{"formula": "LiRuF6", "sg": "R-3", "xc": "a test of r²SCAN's magnetic order (no splitting calculated)", "mean altermagnetic splitting in HSE06 [eV]": 0.000}
{"formula": "MgMnSe2", "sg": "Pmma", "xc": "DFT-r2SCAN", "net moment [μB per atom]": 0.0}
{"formula": "KCuF4", "sg": "I4/mcm", "xc": "DFT-HSE06", "computed least direct gap [eV]": 4.16}
{"formula": "NaMnF3 (sodium trifluoromanganate)", "sg": "Cmcm", "xc": "DFT-HSE06", "net moment [μB per atom]": 0.0}
{"formula": "CdAu2O2", "sg": "I41/amd", "xc": "r²SCAN+rVV10", "net moment [μB per atom]": 0.0}
{"formula": "ThCo3Ni2", "sg": "P6/mmm", "xc": "DFT-r2SCAN", "volume [Å³ per atom]": 14}
{"formula": "Rb2BeSiS4", "sg": "C2", "xc": "DFT-PBE", "volume [Å³ per atom]": 27}
{"formula": "rhombohedral lanthanum nickel manganese oxide", "xc": "DFT-HSE06", "computed band gap [eV]": 2.7, "expt.": "La2NiMnO6 (P21/c): optical gap 1.42 eV (assuming direct allowed transitions, at an unstated temperature, from a Tauc plot of absorption, on a polycrystal)"}
{"formula": "CaMnPb", "sg": "P4/nmm", "xc": "DFT-r2SCAN", "net moment [μB per atom]": 0.0}
{"formula": "CoZnGa3", "sg": "R-3m", "xc": "DFT-r2SCAN", "energy of formation [eV per atom]": -0.1}
{"formula": "Li7Np2N6", "sg": "Cmmm", "xc": "DFT-r2SCAN", "largest atomic moment [μB]": 1.52, "magnetisation [T]": 0.00, "size of the spin polarisation at Fermi level [%]": 0.0, "lead of parallel spins over the best other order [meV per magnetic atom]": -31}
{"formula": "Cr3O5", "sg": "C2/c", "xc": "DFT-PBE", "net moment [μB per atom]": 0.0}